Task: estimate the DFT-r2SCAN result for Bi2 Li1 Pd1 (P-3m1).
Answer: formation enthalpy -0.36 eV/atom

Q: What does r2SCAN+rVV10 give for the (101) surface of Mg2HgCdS4 (I-42m)?
A: The surface energy σ is 0.79 J m⁻².

Task: estimate the HSE06+D3 result for Cd1 Se1 Te1 Zn1 (R3m).
Answer: theoretical electronic band gap 1.72 eV

Q: What does DFT-r2SCAN give for Co4 Fe3 Ge1 (Im-3m)?
A: The cell volume per atom is 11.6 Å3/atom.

Q: What does r2SCAN+U give for V5O6(BO3) (Cmc21)?
A: The cell volume per atom is 13.0 Å3/atom.

Task: estimate the DFT-r2SCAN result for Ga6As (R-3m).
Answer: net spin moment 0.00 μB/atom

Q: What does DFT-r2SCAN give for an orthorhombic Mo2C(110) slab?
A: The surface energy σ is 2.99 J m⁻².

Task: estimate the r2SCAN+U, Reuss's bound at 300 K result for Mn2 O6 Pb1 (P-31m).
Answer: r2SCAN+U Reuss bulk modulus BR at 300 K 172.8 GPa

Q: What does DFT-r2SCAN give for an Ag1 Ca2 Pt2(001) slab (Immm)?
A: The surface energy σ is 0.97 J m⁻².

Q: What does DFT-HSE06 give for chalcopyrite BeSnAs2 (I-42d)?
A: The HSE06 lattice thermal conductivity in the a direction at 300 K from the phonon BTE is 28.23 W/m-K, the b-axis lattice thermal conductivity at 300 K (HSE06, phonon BTE) is 28.23 W/m-K, the κL,c (300 K, BTE, HSE06) is 24.99 W/m-K, the Λ50 at 300 K (phonon BTE, HSE06) is 253.1 nm, the isotopically pure mean κL at 300 K (HSE06, BTE) is 29.11 W/m-K and the Γ_4ph/Γ_total of heat-carrying modes (300 K, BTE, HSE06) is 7.0 %.

Q: What does DFT-r2SCAN give for Cu1 Ge1 In1 S4 (I-4)?
A: The cell volume per atom is 22.4 Å3/atom.

Q: What does r2SCAN+rVV10 give for an In2 Si1 Te1(102) slab (I-42d)?
A: The surface energy σ is 0.67 J m⁻².

Task: estimate the HSEsol result for Ge1 Te3 (P21/c).
Answer: cell volume per atom 34.4 Å3/atom

Task: estimate the DFT-r2SCAN result for the (114) surface of Ba2MnZn2Sb2O2 (I4/mmm) (remark: perhaps lowered by a distortion).
Answer: surface energy σ 0.56 J m⁻²

Q: What does r2SCAN+rVV10, with independent particles give for Ir2 Sb1 Sn1 (P-6m2)?
A: The film k at 193 nm is 2.43, the real part of the film's complex refractive index at 193 nm is 1.82 and the absorber thickness for OD = 3 at λ = 193 nm is 44 nm.

Task: estimate the DFT-HSE06 result for α-Hf2O(PO4)2 (C2/m).
Answer: theoretical electronic band gap 6.81 eV

Task: estimate the r2SCAN+rVV10 result for Au2 Mg1 (Cmcm).
Answer: G-modulus 34 GPa and Young modulus 93 GPa

Q: What does r2SCAN with independent particles and HSE06's gap, where absorption reaches 1 per μm give for MgZrN2 (I41/amd) (remark: 1.03 eV above the gap)?
A: The photon energy at which the absorption coefficient reaches 1 μm⁻¹ is 2.64 eV.

Task: estimate the r2SCAN+rVV10 result for O6 Sn1 Ti2 (P42/mnm).
Answer: theoretical electronic band gap 2.07 eV

Task: estimate the DFT-r2SCAN result for Co8 Fe4 Ga3 Ge1 (R-3m).
Answer: G-modulus 105 GPa and Young modulus 269 GPa

Task: estimate the phonons alone in r2SCAN, at 300 K result for Nb2 Si3 Zr3 (P63/mcm).
Answer: conduction-electron mean free path at 300 K calculated with r2SCAN plus any correction for spin-orbit interaction 4.0 nm and ρph(300 K) from r2SCAN with any SOC correction 60.09 micro-ohm cm

Q: What does HSE06, on the structure from r2SCAN+U, of the electrons alone, at long wavelengths give for Mo1 Ni1 O6 Sr2 (I4/m)?
A: The n (HSE06) is 2.174 and the HSE06-calculated refractive-index anisotropy Δn is 0.003.

Task: estimate the DFT-r2SCAN result for Au1 Pd1 Te4 (P-3m1).
Answer: formation enthalpy -0.18 eV/atom

Q: What does PBEsol, with HSE06's band energies give for CdI2-type SiS2?
A: The μ(m*_DOS/m0)^(3/2) for electrons is 330 cm²/(V s) and the c-axis electron mobility (tetragonal, trigonal or hexagonal) is 10 cm²/(V s).

Task: estimate the r2SCAN+rVV10 result for Ac1 O4 Ta1 (Cmc21).
Answer: B0 150 GPa

Task: estimate the r2SCAN+U result for rutile FeF2 (P42/mnm).
Answer: cell volume per atom 12.3 Å3/atom
Experimentally, it has a volume of 12.17 Å³/atom (diffraction).

Q: What does DFT-r2SCAN give for Ag1 Cs2 Nb1 Se4 (Fddd)?
A: The theoretical minimum direct band gap is 2.23 eV.

Q: What does DFT-r2SCAN give for N4 Y1 Zr3 (Pm-3m)?
A: The lowest principal resistivity ρ_min at 300 K (phonon scattering only) is 16.88 micro-ohm cm.

Task: estimate the DFT-HSE06 result for La2 O5 Zr1 (Pnma).
Answer: theoretical minimum direct band gap 5.21 eV and theoretical band gap with SOC 5.20 eV

Q: What does r2SCAN+rVV10 give for Au3 Ca2 In5 (Cmc21)?
A: The net spin moment is 0.00 μB/atom.

Q: What does DFT-r2SCAN give for Ca5 Ga6 O14 (Cmc21)?
A: The cutoff MFP giving half of the total lattice thermal conductivity at 300 K by the BTE with the r2SCAN meta-GGA is 27.5 nm and the four-phonon scattering fraction for heat-carrying modes at 300 K from the Boltzmann transport equation with r2SCAN is 12.5 %.

Q: What does r2SCAN+U with the gap of HSE06, with independent particles give for Hf1 O4 V1 (C2/m)?
A: The film k at 193 nm is 0.77 and the real part of the film's complex refractive index at 193 nm is 2.42.